With EAM (force field), we obtain for Co4AgPd3 (R-3m) a volume of 13.5 Å³ per atom.

With hybrid DFT (HSE06), we obtain for a thin (110)-oriented layer of aluminum arsenide (AlAs) (approximately 14 Å thick, with Sb on the outermost As sites) an electron affinity of 4.21 eV.

With PBEsol+D3, we obtain for the (100) Ga$_4$AlSb$_5$ surface (#44) (6.5 Å slab) (remark: doubtful: it includes the strain energy of another functional's geometry) a surface energy of 0.75 J/m².

Calculations on a N-for-C substitution (site 1 of 2) in Ta$_6$AlSiC$_4$ (#187) (1 of 16 replaced) with SevenNet-0 (machine-learned potential) yield a substitution energy of -0.99 eV.

Calculations on the (11-20) facet of bismuth ferrite (BiFeO$_3$) (#161) (8.2 Å slab) with DFT (PBEsol) (remark: not the ground state) yield a work function of 4.71 eV. When BiFeO3 (R3c) is measured, the work function is 4.8 eV.

With DFT (PBE), we obtain for the (10-10) facet of gallium selenide (GaSe) (#194) (13.1 Å slab) a surface energy of 0.31 J/m².

Calculations on a neutral Ge vacancy (next to 2 Ge and 2 Si) in Ge$_3$Si (#2) (Si-rich limit, 32-atom supercell) with DFT (r2SCAN) yield a defect formation energy of 3.52 eV.

With DFT (PBEsol), we obtain for the (110) rocksalt silver chloride surface (#225) (21.2 Å slab) a computed band gap of 0.77 eV. Experimentally, bulk AgCl (Fm-3m) has a band gap of 3.0 eV.

Calculations on the (001) CuAuSn surface (#139) (12.8 Å slab) with PET-OMat-S (machine-learned potential) yield a surface energy of 0.63 J/m².

Calculations on Cd2ZnTe3 (C2) with DFT (LDA) yield an energy of formation of -0.26 eV per atom.

With PBE0, we obtain for a neutral O vacancy (site 3 of 4) in Sn$_2$GeSiO$_8$ (#35) (supercell of 24 atoms) a computed widest gap near the Fermi level of 2.933 eV and a computed gap between filled and empty levels of 2.933 eV.

With PBE+D3(BJ), we obtain for a neutral H interstitial in Sn2S2SeTe (P3m1) (36-atom cell) a density of states within about 0.4 eV of the Fermi level of 0.283 states/eV per atom.

Calculations on the (0001) surface of SiSn (R-3m) (20.6 Å film, hydrogen-capped) with PBE+D3 yield an electron affinity of 3.74 eV.

Calculations on the (110) facet of palladium monosilicide (PdSi) (#129) (9.6 Å slab) with DFT (LDA) yield a work function of 5.11 eV.

With DFT (PBEsol), we obtain for the (10-10) wurtzite zinc sulphide surface (#186) (6.6 Å slab) an electron affinity of 3.59 eV. Experimentally, ZnS (phase not stated) has an electron affinity of 3.9 eV (300 K).

With PW91, we obtain for the (11-20) GeSi$_3$ surface (#160) (hydrogen-terminated film, 5.8 Å thick) an ionization potential of 4.85 eV.

Calculations on an O-for-C substitution (site 1 of 2) in Hf$_5$C$_3$N$_2$ (#12) (1 of 9 replaced) with DFT (PBEsol) (remark: doubtful: it includes the strain energy of another functional's geometry) yield a substitution energy of -3.68 eV.

Calculations on LuSc$_5$Ta$_2$O$_{14}$ (#5) with WC (remark: doubtful: it includes the strain energy of another functional's geometry) yield an energy of formation of -3.58 eV per atom.

With DFT (PBE), we obtain for the (100) GaAl$_4$As$_5$ surface (#44) (6.1 Å slab) an electron affinity of 4.95 eV.

With LDA+U, we obtain for the (010) facet of titanium orthosilicate (TiSiO$_4$) (#65) (9.5 Å slab) an electron affinity of 6.76 eV.

With DFT (LDA), we obtain for the (110) GeSiO$_4$ surface (#20) (10.2 Å slab) a computed band gap of 3.83 eV.

Calculations on a sheet of InS (C2/m) (5 layers) with DFT (LDA) yield an electron affinity of 4.52 eV.

Calculations on the (110) surface of LiCrRu2 (Fm-3m) (10.3 Å film) with DFT (PBE) (remark: doubtful) yield a density of states within about 0.2 eV of the Fermi level of 0.959 states/eV per atom.

With DFT (PBEsol), we obtain for the (100) CeAuSb$_2$ surface (#129) (6.6 Å slab) a surface energy of 0.98 J/m².